Calculations on MnFeGa2F10 in No. 12 with r2SCAN+rVV10 yield a max. atomic spin moment ms of 4.121 μ_B.
Calculations on Li_{i}^{0} in Li8PbO6 (octalithium plumbate) in No. 148 (30-atom supercell, elemental reference states) with PBEsol yield a defect formation enthalpy ΔHf of -0.11 eV.
Calculations on Bi5SbSeTe8 in No. 8 with PBE+D3 (remark: doubtful: it includes the strain energy of another functional's geometry) yield an enthalpy of formation of -0.24 eV per atom.
Calculations on an isolated sheet of PbI2 (lead(II) iodide) in No. 186 (1 monolayer) with HSE06@PBE yield a computed direct band gap of 3.589 eV. In the lab, bulk PbI2 (4-layer polytype, P63mc) shows a band gap of 2.54 eV (1.5 K).
With PBE, we obtain for the (100) face of byströmite (magnesium antimonate) (4.7 Å thick film) an electron affinity (EA) of 6.35 eV.
With PBEsol, we obtain for Cd_{Pb} in Pd6ZnPb in No. 123 (1-in-4 replacement) a substitutional energy of 0.20 eV.
With PBE, we obtain for N_{O} in ZnCr2O4 (zinc chromite) in No. 141 (1-in-16 replacement) an a of 5.965 Å, a unit-cell edge length c of 8.280 Å, an average of the 4 shortest interatomic distances from the doping site of 1.947 Å and a ΔV_atom/V_atom of -0.351 %.
With revPBE, we obtain for the (010) face of GeSi2N4 in No. 11 (5.9 Å thick film) (remark: doubtful: it includes the strain energy of another functional's geometry) an E_surf of 2.15 J m⁻².